First-principles data

With DFT-PBEsol, we obtain for NiAg (P4/mmm) a lattice parameter a of 2.693 Å, a lattice parameter c of 3.711 Å, a theoretical density of 10.28 g/cc, a ⟨dNN⟩ of 2.659 Å and a shortest Ag nearest-neighbor distance of 2.659 Å.
With HSEsol, we obtain for In2AlN3 (C2/m, No. 12) a theoretical VBM–CBM gap of 1.73 eV.
Calculations on K3RbNa4Se4 (P-43m, No. 215) with DFT-PBEsol yield a me* of 0.27 m_e.
Calculations on Y2Sc2AlIn3N8 (P2, No. 3) (-0.75% axial strain in the [001] direction) with CHGNet 0.3.0 (machine-learned potential) yield a mean atomic volume of 12.8 Å³/atom.
Calculations on NaH (Fm-3m) (-1.2% uniaxial strain along [001]) with PBE+D3(BJ) yield a me* of 0.47 m_e.
With rev-vdW-DF2, we obtain for WMoTe4 (P-6m2) (-1.6% biaxial strain in the (0001) plane) a strain component in the direction normal to (0001) of 0.844 %.
With DFT-r2SCAN, we obtain for LaN (Fm-3m, No. 225) (in the PrN lattice) a theoretical VBM–CBM gap of 0.00 eV.
With DFT-PBEsol, we obtain for RuNiAl2 (P4/mmm, No. 123) a N(E) within ~0.2 eV of EF of 0.347 states/eV per atom and a mean carrier speed at the Fermi energy of 5.341 10⁵ m/s.
With DFT-r2SCAN, we obtain for CaPbRu2O6 (P4/mmm) a magnetic moment per atom of 0.42 μ_B/atom.
With PBE+D3, we obtain for hexagonal Li3Sb (P63/mmc) (at 4.5 GPa) a mean atomic volume of 17.0 Å³/atom. Measurements on Li3Sb (P63/mmc) at ambient pressure find a volume of 19.88 Å³/atom (diffraction).
Calculations on MoSi2-type Hf2Cu (+1.6% equibiaxial strain in (001)) with SevenNet-l3i5 (machine-learned potential) yield a lowest optical-branch frequency at the BZ center (negative for an imaginary mode) of 94.28 cm-1.
With DFT-PBEsol, we obtain for face-centered cubic Ti an elastic stiffness c44 of 59.64 GPa, a Voigt-Reuss-Hill Poisson ratio ν_VRH of 0.355, a longitudinal sound speed in the polycrystalline material of 5.900 km/s, an isotropic aggregate VS of 2.798 km/s and a ΘD (elastic) of 367.0 K. Experimentally, Ti (P63/mmc) has a longitudinal speed of sound of 6.16 km/s and a transverse speed of sound of 3.12 km/s (at room temperature). Experimentally, Ti (hcp, P63/mmc) has a Poisson's ratio of 0.34 and a Debye temperature of 430 K.
With PBE+D3(BJ), we obtain for 2H-WSe2 (+1% (0001) biaxial strain, out-of-plane dimension fixed) a ⟨dNN⟩ of 2.543 Å, a d_min(Se–first shell) of 2.543 Å and a first-shell Se bond distance (max.) of 2.543 Å.
With PBE0@PBE, we obtain for WMoO6 (Amm2, No. 38) a theoretical minimum direct band gap of 3.758 eV.
Calculations on Zn5SeTe4 (Imm2, No. 44) (+1.5% equibiaxial strain in (001)) with DFT-PBEsol yield an energy relative to the unstrained structure of 2.192 meV/atom and an average in-plane stress (σxx + σyy)/2 (tensile > 0) of 0.986 GPa.
With rev-vdW-DF2, we obtain for SnPbSSe (Pm, No. 6) (-2.25% axial strain in the [010] direction) a theoretical VBM–CBM gap of 0.47 eV.
With DFT-PBE, we obtain for InAlSe3 (P63/mmc, No. 194) (in the InAlS3 lattice) a theoretical minimum direct band gap of 0.756 eV.
With SevenNet-l3i5 (machine-learned potential), we obtain for ScN (P63mc, No. 186) (in the InN lattice) a G_VRH of 44.15 GPa, a Hill-averaged Young's modulus of 114.7 GPa, an elastic stiffness c11 of 159.8 GPa, an elastic stiffness c12 of 70.66 GPa, an elastic stiffness c13 of 68.47 GPa and an elastic stiffness c33 of 125.8 GPa.
Calculations on MgZn5O6 (P-3m1) with PET-OMAD-S (machine-learned potential) yield a mean atomic volume of 9.7 Å³/atom.
With DFT-PBE, we obtain for PbSi5C6 (Cm, No. 8) a theoretical VBM–CBM gap of 0.62 eV.
With DFT-PBE, we obtain for SrSnTe3 (P63/mmc) a N(E) within ~0.2 eV of EF of 0.739 states/eV per atom.
Calculations on rock-salt NaF (Fm-3m) (-1% uniaxial strain along [110]) with GW (G₀W₀@PBE) yield a theoretical minimum direct band gap of 10.38 eV. Measurements on unstrained NaF (Fm-3m) find a band gap of 11.9 eV.
Calculations on HfZrO4 (I-4m2, No. 119) with DFT-PBE yield a compression modulus of 181 GPa.
With DFT-PBE, we obtain for Rb2TaNbO6 (Pmm2, No. 25) (at 20 GPa) a theoretical VBM–CBM gap of 1.91 eV.